TiZr5C6 (C2/m) by GGA-PBEsol -> atomic volume 12.3 Å3/atom
elemental selenium (Se) (Cmme, No. 67), at 3 GPa by rVV10 -> atomic volume 26.4 Å3/atom; vs experiment: Se (P21/c) at ambient pressure: volume = 30.28 Å³/atom (diffraction)
Rh4NiAuZn6 (I4/mmm, No. 139) by r²SCAN -> atomic volume 13.5 Å3/atom
Li2BaSiO4 (I-42m) by r2SCAN+rVV10 -> atomic volume 12.2 Å3/atom; vs experiment: Li2BaSiO4 (P63cm): volume = 12.55 Å³/atom (298 K, diffraction)
CrMn3Ni2 (Amm2, No. 38) by GGA-PBEsol -> atomic volume 10.4 Å3/atom
Ba2Bi2O5 (P2_1/c, No. 14), -0.75% uniaxial strain along [010] by r²SCAN -> atomic volume 18.8 Å3/atom
S (I4/mmm) by r2SCAN+D3(BJ) -> atomic volume 22.1 Å3/atom; vs experiment: S (Fddd): volume = 26.15 Å³/atom (293 K, diffraction)
MgLa3O (Pm-3m, No. 221), +1% uniaxial strain along [001] by MACE-MPA-0 (machine-learned potential) -> atomic volume 26.6 Å3/atom
Sr2CdZnO2Se2 (P3m1, No. 156) by SCAN+rVV10 -> atomic volume 21.7 Å3/atom
Nb5Te2 (I4/mmm, No. 139) by r2SCAN+D3(BJ) -> atomic volume 20.8 Å3/atom
Ga3AlN3P (R3m) by MACE-MPA-0+D3(BJ) (machine-learned potential) -> atomic volume 13.1 Å3/atom
Co5Pt4Ni (Pmmm, No. 47) by MACE-MPA-0 (machine-learned potential) -> atomic volume 13.1 Å3/atom
perovskite caesium cadmium fluoride by r2SCAN+rVV10 -> atomic volume 17.8 Å3/atom
NbW2Mo4 (C2/m, No. 12), at 16 GPa by CHGNet 0.3.0 (machine-learned potential) -> atomic volume 15.5 Å3/atom
C18H12N6NiS4 (P-1, No. 2), at 1 GPa by r2SCAN+D3(BJ) -> atomic volume 11.6 Å3/atom; vs experiment: C18H12N6NiS4 (P-1) at ambient pressure: volume = 12.44 Å³/atom (100 K, diffraction)
La2NiSb (Pnma, No. 62), +2% uniaxial strain along [001] by HSE06 -> atomic volume 27.9 Å3/atom
C8H6BrN3O2 (P-1, No. 2), -2.4% biaxial strain in the (001) plane by r2SCAN+rVV10 -> atomic volume 10.2 Å3/atom; vs experiment: unstrained C8H6BrN3O2 (P-1): volume = 11.27 Å³/atom (298 K, diffraction)
AgZn2GaS4 (C2, No. 5) by GGA-PBEsol -> atomic volume 20.1 Å3/atom
V2Re7 (P-3m1) by PET-OMAD-S (machine-learned potential) -> atomic volume 14.2 Å3/atom
CrIr3 (P63/mmc) by GGA-PBEsol -> atomic volume 13.4 Å3/atom
Ni5Si (Cmmm, No. 65), +1.6% biaxial strain in the (001) plane by GGA-PBEsol -> atomic volume 10.5 Å3/atom
K4NiO4 (C2/m, No. 12) by GGA-PBEsol -> atomic volume 17.4 Å3/atom
C2N2Se (Cmce, No. 64), at 8 GPa by HSE06+D3(BJ) -> atomic volume 14.9 Å3/atom; vs experiment: C2N2Se (Pbca) at ambient pressure: volume = 20.38 Å³/atom (diffraction)
CuInSn6 (R-3, No. 148), -3.6% uniaxial strain along [1-100] by LDA -> atomic volume 24.9 Å3/atom